{"formula": "Cu3InSb2", "sg": "Cmcm", "xc": "PET-OMAD-S (machine-learned potential)", "formation energy [eV per atom]": -0.02}
{"formula": "CO2", "sg": "Pbcn", "case": "at 1.5 GPa", "observed": "CO2 (alpha-CO2 (cubic), Pa-3): highest zone-centre phonon = 2344 cm⁻¹ (film, 65 K, infrared transmission spectroscopy)", "xc": "rVV10", "remark": "without LO-TO splitting", "highest zone-center phonon [cm⁻¹]": 2314}
{"formula": "Zr2Pt6B", "sg": "Fm-3m", "case": "on the lattice of V2Pt6B", "xc": "LDA", "density of states within about 0.2 eV of the Fermi level [states/eV per atom]": 1.105}
{"formula": "Ba3ZnAs2O", "sg": "P4/mmm, No. 123", "case": "at 1 GPa", "xc": "PBE0", "calculated smallest direct gap [eV]": 1.790, "median energy of the optical transitions [eV]": 5.731}
{"formula": "EuZn", "sg": "Pnma, No. 62", "case": "on the lattice of EuAg", "xc": "HSE12s", "density of states within about 0.4 eV of the Fermi level [states/eV per atom]": 0.750, "spin polarisation near the Fermi level [%]": 22.46, "largest spin moment on one atom [μB]": 7.101}
{"formula": "KAgF2", "sg": "Pmma, No. 51", "xc": "r2SCAN", "remark": "doubtful", "lattice constant c [Å]": 6.154}
{"formula": "VTaSi", "sg": "I4/mmm", "xc": "LDA", "density of states within about 0.2 eV of the Fermi level [states/eV per atom]": 0.896}
{"formula": "Ti2Pt2S3Se5", "sg": "Pm, No. 6", "xc": "TM", "reflectance at 589 nm [%]": 44.84, "refractive index at 589 nm": 3.360, "extinction coefficient at 589 nm": 2.314, "refractive index at 193 nm": 2.050, "extinction coefficient at 193 nm": 1.272}
{"formula": "AgZrNO", "sg": "P4/mmm", "case": "at 5 GPa", "xc": "PBEsol", "volume [Å³ per atom]": 11.8}
{"formula": "WS2", "case": "atomically thin sheet, -0.5% biaxial strain in its plane", "xc": "Stillinger-Weber (force field)", "remark": "without LO-TO splitting", "highest zone-center phonon [cm⁻¹]": 486}
{"formula": "Ir3Ga", "sg": "Fm-3m, No. 225", "xc": "r2SCAN", "volume [Å³ per atom]": 14.6}
{"formula": "YAuO2", "sg": "P63/mmc, No. 194", "case": "+3% uniaxial strain along [11-20], other dimensions held", "xc": "PBEsol", "calculated band gap [eV]": 2.55}
{"formula": "C18H12N4", "sg": "P-1, No. 2", "xc": "HSE06+D3", "remark": "doubtful", "hole mass (harmonic mean over directions) [m_e]": 0.914}
{"formula": "Hf3Pt2NiAl3", "sg": "P-62m, No. 189", "xc": "PBEsol", "volume [Å³ per atom]": 16.5}
{"formula": "Y8ON", "sg": "C2, No. 5", "case": "+3% biaxial strain in the (010) plane", "xc": "r2SCAN", "volume [Å³ per atom]": 30.2}
{"formula": "W7Co6", "sg": "R-3m, No. 166", "case": "-2.4% biaxial strain in the (10-10) plane", "xc": "EAM (force field)", "volume [Å³ per atom]": 13.8}
{"formula": "MgV2O5", "sg": "Cmcm, No. 63", "case": "-1.2% uniaxial strain along [001]", "xc": "HSE06", "largest spin moment on one atom [μB]": 1.030}
{"formula": "Cu2SnSeTe2", "sg": "Cmc21", "xc": "BEEF-vdW", "remark": "doubtful: it includes the strain energy of another functional's geometry", "formation energy [eV per atom]": -0.15}
{"formula": "C6FI2N3O6", "sg": "C2, No. 5", "xc": "rVV10", "volume [Å³ per atom]": 15.9}
{"formula": "La2CoPtC", "sg": "P4/mmm, No. 123", "xc": "MACE-MPA-0 (machine-learned potential)", "shear modulus (Hill average) [GPa]": 28.79, "Young's modulus (Hill average) [GPa]": 79.01, "elastic constant C11 [GPa]": 166.3, "elastic constant C12 [GPa]": 72.33, "elastic constant C13 [GPa]": 49.12, "elastic constant C33 [GPa]": 261.5}
{"formula": "Cd4MgSTe4", "sg": "Cm, No. 8", "xc": "PET-OMAD-S (machine-learned potential)", "shear modulus (Hill average) [GPa]": 13.92, "Young's modulus (Hill average) [GPa]": 37.57, "Poisson's ratio (Hill average)": 0.349, "longitudinal speed of sound in a polycrystal [km/s]": 3.367, "transverse speed of sound in a polycrystal [km/s]": 1.620, "elastic Debye temperature [K]": 171.1}
{"formula": "NpBr3", "sg": "P63/m", "observed": "volume = 29.73 Å³/atom (diffraction)", "xc": "PBEsol", "volume [Å³ per atom]": 28.6}
{"formula": "Si4CN3", "sg": "Cmmm", "xc": "PET-MAD-S 1.6 (machine-learned potential)", "bulk modulus [GPa]": 219}
{"formula": "TaPd3Rh5", "sg": "Imm2, No. 44", "xc": "r2SCAN", "density [g/cm³]": 12.99, "mean distance to the nearest neighbour [Å]": 2.697, "lattice constant a [Å]": 3.851, "lattice constant b [Å]": 8.214, "lattice constant c [Å]": 8.202, "mean distance from the Ta site to its 12 nearest neighbours [Å]": 2.718}